orthorhombic ordered BaS0.2Se0.8 (space group Immm), uniaxial ε_[010] = +2.4%, ε_⊥ = 0 by GGA-PBEsol → theoretical bandgap energy 1.9 eV
Ag3O2 (space group R-3m) by r²SCAN → D(E) averaged from about 0.4 eV below to about 0.4 eV above E_F 0.541 states/eV per atom, maximum phonon frequency at Γ (simulation cell) 562.1 cm-1
trigonal Hf3S2Se3Te (space group P3m1) by rVV10 → D(E) averaged from about 0.2 eV below to about 0.2 eV above E_F 0.209 states/eV per atom, Hill shear modulus 21.98 GPa, Young's modulus E in the Hill approximation 54.48 GPa, stiffness matrix element C11 106.0 GPa, stiffness matrix element C12 20.89 GPa, stiffness matrix element C13 12.10 GPa
rhombohedral Ba2LaRuO6 (space group R-3), +1% uniaxial strain parallel to [11-20] by r²SCAN (remark: not the ground state; without LO-TO splitting) → ω_max(Γ) 736 cm-1
Hf2CdN (space group Cmcm) by optB88-vdW → V/N 17 Å³/atom
cubic CsKS (space group F-43m) by GGA-PBEsol → ΔH_f -1.0 eV atom⁻¹
tetragonal Sc4Nb4Sn3Ge (space group I4mm) by HSE12s+SOC → theoretical bandgap energy 0.0 eV
MoPt2-type VNi2, -0.8% (010) biaxial strain by GGA-PBEsol → V/N 11 Å³/atom; vs measured: unstrained VNi2 (Immm): volume = 11.57 Å³/atom (diffraction)
rhombohedral ordered Zn0.75Cd0.25 (space group R-3m), keeping the Zn3In lattice by HSE → D(E) averaged from about 0.2 eV below to about 0.2 eV above E_F 0.338 states/eV per atom
rhombohedral Fe7Ni (space group R-3m) by GGA-PBEsol → minimum optical phonon frequency ω_min at the Γ point (imaginary modes negative) 157.9 cm-1
MgY2SiO6 (space group I4/m) by r²SCAN (remark: doubtful) → m_h* (harmonic average over directions) 2.312 m_0
TiIrRh2 (space group P4/mmm) by PET-MAD-S 1.6 (machine-learned potential) → maximum phonon frequency at Γ (simulation cell) 255.8 cm-1